compound  space group  system  measured  method  remark  result
FePS3  C2/m  +1.2% biaxial strain in the (001) plane  -  rev-vdW-DF2  not the ground state  longest S bond length in the first coordination shell 2.074 Å; strain along the (001) plane normal -0.560 %
Hf3ZrN4  C2/m  +3% uniaxial strain along [010]  -  PET-OMat-S (machine-learned potential)  -  E(ε) − E(0) 9.940 meV atom⁻¹; axial stress under uniaxial loading (tensile positive) 8.986 GPa
MnFeNi2  Pmmm  -1% biaxial strain in the (001) plane  -  LDA (VWN)  -  magnetization M 0.00 μ_B/atom
Cd2ZnS2Se  Imm2  -2.4% biaxial strain in the (010) plane  -  PBE  -  longest Se bond length in the first coordination shell 2.632 Å; strain along the (010) plane normal 2.229 %
rhombohedral Sb  -  -1% biaxial strain in the (0001) plane  -  revPBE+D3(BJ)  -  E(ε) − E(0) 1.933 meV atom⁻¹; mean in-plane normal stress in the tension-positive convention -0.779 GPa
Hf2ZrTiO8  Cmm2  -3% uniaxial strain along [100]  -  PW91  doubtful  CBM effective mass 1.63 mₑ
wurtzite BeTe  -  -1.5% biaxial strain in the (0001) plane  -  GFN1-xTB (tight binding)  -  E(ε) − E(0) 6.603 meV atom⁻¹; mean in-plane normal stress in the tension-positive convention -3.378 GPa
PdPtNi2  P2/m  -  -  EAM (force field)  -  V/N 12.8 Å^3/atom
La2Ti2O7 pyrochlore  -  -  La2Ti2O7 (P21): volume 12.65 Å³/atom (diffraction)  LDA  -  V/N 12.4 Å^3/atom
VWO5  I4mm  -  -  r2SCAN  -  V/N 16.4 Å^3/atom
CeCuBi  F-43m  on the lattice of CePdBi  -  PBE  -  mean nearest-neighbour distance 2.972 Å; average distance from the Cu site to its 8 nearest neighbors 2.972 Å
rhombohedral LaGaO3  R-3c  +1.2% biaxial strain in the (0001) plane  -  PET-OMAD-S+D3(BJ) (machine-learned potential)  without LO-TO splitting  highest phonon wavenumber at q = 0 (without LO–TO splitting) 664 1/cm
BaSrHf2O6  Imm2  -  -  PBEsol  without LO-TO splitting  highest phonon wavenumber at q = 0 (without LO–TO splitting) 804 1/cm
CdHgTe2  P-4m2  +1% uniaxial strain along [100]  -  PBEsol  without LO-TO splitting  highest phonon wavenumber at q = 0 (without LO–TO splitting) 147 1/cm
Ga2TeSe  P-3m1  -2% biaxial strain in the (0001) plane  -  PBE+D3(BJ)  -  V/N 26.4 Å^3/atom
RhCu2Al3  Fmm2  -  -  SevenNet-l3i5 (machine-learned potential)  without LO-TO splitting  highest phonon wavenumber at q = 0 (without LO–TO splitting) 361 1/cm
Fe9Pt2Pd  P4/mmm  -  -  PBE  -  formation energy from the elements -0.03 eV/atom
LaFeSi  P4/nmm  -4.5% uniaxial strain along [001]  -  PBEsol  -  V/N 18.6 Å^3/atom
NaLaHf2O6  Cmmm  -  -  PBE  -  CBM effective mass 0.93 mₑ
Pd4Al3Sn  R3  -  -  SCAN  doubtful: it includes the strain energy of another functional's geometry  formation energy from the elements -0.89 eV/atom
SrCN2  R-3m  on the lattice of CaCN2  -  HSE06@PBE  -  calculated bandgap energy 4.80 eV
In2BAl3N6  Cm  -  -  HSE06@PBE  -  calculated smallest direct gap 2.771 eV
InGaN2  P-4m2  -  In0.5Ga0.5N (alloy, wurtzite, P63mc): band gap 1.75 eV (film, 295 K, optical absorption)  TPSS  doubtful: the gap is so narrow that the bands may be crossed or inverted  calculated smallest direct gap 0.135 eV
SnSiGe2  Pm  +2% uniaxial strain along [001]  -  PBEsol  -  V/N 25.0 Å^3/atom